PBE run on ScNi₂ in Fd3̄m, No. 227 finished: formation energy from the elements = -0.53 eV per atom [experimental value: formation enthalpy = -129 kJ/mol (give or take 0.024, by direct synthesis calorimetry)]
B3LYP run on AsI3 in R-3 (remark: it relaxed far from the starting structure) finished: computed E_gap = 3.67 eV [experimental value: band gap = 2.54 eV (single crystal, linear extrapolation to 0 K)]
HSEsol run on YB₆ in Pm3̄m, No. 221 finished: formation energy from the elements = -0.43 eV per atom
MS2 run on CoTiO₃ in R3̄, No. 148 (remark: without LO-TO splitting) finished: highest Γ-point phonon frequency = 671 1/cm [experimental value: highest zone-centre phonon = 693 cm⁻¹ (ilmenite, single crystal, 300 K, polarized Raman scattering)]
LDA run on Ca₂N in R3̄m, No. 166 finished: volume per atom = 22.2 Å3/atom [experimental value: volume = 24.02 Å³/atom (298 K, diffraction)]
HSE06+D3 run on EuSe2 in I4/mcm finished: computed min. direct gap = 1.44 eV
PBEsol run on K₂Cd(CN)₄ in Fd3̄m, No. 227 finished: computed min. direct gap = 6.04 eV
vdW-DF2 run on NaYbS₂ in R3̄m, No. 166 finished: spin moment of ytterbium = 0.52 Bohr magnetons
HSE06 run on double perovskite La₂MgTiO₆ finished: computed E_gap = 5.00 eV
r2SCAN+D4 run on Mg₁₀Si₃O₁₄(OH)₄ in Pnn2, No. 34 finished: computed min. direct gap = 6.16 eV
r2SCAN+D4 run on hexagonal CrH in P6₃/mmc, No. 194 finished: formation energy from the elements = 0.02 eV per atom [experimental value: formation enthalpy = -6 kJ/mol (298 to 423 K)]
QSGW run on TlSe-type TlInTe₂, structure relaxed with r2SCAN+rVV10 finished: computed min. direct gap = 1.60 eV
r²SCAN run on monoclinic EuPO₄ finished: formation energy from the elements = -2.97 eV per atom [experimental value: formation enthalpy = -1870 kJ/mol (powder, 298 K, oxide melt solution calorimetry)]
BLYP run on pyrite-type OsS2 in Pa-3 finished: formation energy from the elements = -0.27 eV per atom [experimental value: formation enthalpy = -34.9 kcal/mol (298 K)]
HSE06+D3 run on cubic Laves phase HfV₂ finished: K_0 = 138 GPa [experimental value: bulk modulus = 117 GPa (sound velocity)]
B3LYP run on fluorite CdF2 in Fm-3m finished: computed min. direct gap = 5.84 eV [experimental value: smallest direct gap = 8.4 eV]
r²SCAN run on Na2In2GeSe6 in Cc finished: lattice parameter a = 12.735 Å, cell parameter along the b axis = 8.271 Å, unit-cell parameter c = 12.939 Å, angle β between lattice vectors a and c = 108.56 degrees
revTPSS run on pyrite-type OsTe₂ finished: volume per atom = 21.8 Å3/atom [experimental value: volume = 21.81 Å³/atom (diffraction)]
OFR2 run on Ag₇PbP₃S₁₂ in P2₁/c, No. 14 finished: computed min. direct gap = 1.70 eV
PBE run on GdPt in Pnma, No. 62 finished: magnetic moment per atom = 3.57 μB per atom [experimental value: net moment = 3.35 μB/atom (at 4.2 K, from the spontaneous magnetisation)]
revTPSS run on RbY(TeO3)2 in Pnma finished: formation energy from the elements = -1.90 eV per atom
rev-vdW-DF2 run on demicheleite-(I) (BiSI) in Pnma finished: lattice parameter a = 8.536 Å, cell parameter along the b axis = 4.175 Å, unit-cell parameter c = 10.374 Å [experimental value: a = 8.46, b = 4.14, c = 10.15 Å (diffraction, on the paper's own axes)]
HSE06+D3 run on monticellite (CaMgSiO₄) finished: c33 = 242 GPa, c44 = 67.1 GPa, c66 = 53.4 GPa
AM05 run on rock-salt BaO in Fm-3m finished: volume per atom = 20.9 Å3/atom
PET-MAD (a learned potential that was trained on r2SCAN), at its own relaxed structure and not DFT's run on NiAs-type PtSn finished: formation energy from the elements = -0.61 eV per atom [experimental value: formation enthalpy = -117.2 kJ/mol (298 K, direct calorimetry)]
RPBE run on Ag₃PO₄ in P4̄3n, No. 218 finished: volume per atom = 15.1 Å3/atom [experimental value: volume = 13.68 Å³/atom (diffraction)]
LAK run on anglesite (PbSO₄) in Pnma, No. 62 finished: computed E_gap = 4.67 eV
r2SCAN+D4 run on Cu₂ZnSnS₄ in I4̄, No. 82 finished: formation energy from the elements = -0.58 eV per atom [experimental value: formation enthalpy = -468 kJ/mol (at 298 K, by reaction calorimetry from simple sulphides)]
r2SCAN+rVV10 run on cubic Laves phase ZrFe₂ finished: spin moment of zirconium = 0.71 Bohr magnetons, spin moment of iron = 2.48 Bohr magnetons [experimental value: ordered moment = -0.32 μB (single crystal, for Zr, 4.2 K, polarized and unpolarized neutron diffraction), ordered moment = 2.11 μB (single crystal, for Fe, 4.2 K, polarized and unpolarized neutron diffraction)]
r2SCAN+U+rVV10 run on MnI2 in P-3m1 finished: formation energy from the elements = -0.85 eV per atom [experimental value: formation enthalpy = -0.857 eV/atom (298 K)]
vdW-DF3-opt2, Reuss's bound, as under hydrostatic pressure run on BaZnF4 in Cmc21 finished: K_0 = 54 GPa
LAK run on olivine Co₂SiO₄ finished: volume per atom = 10.8 Å3/atom [experimental value: volume = 10.51 Å³/atom (2 K, diffraction)]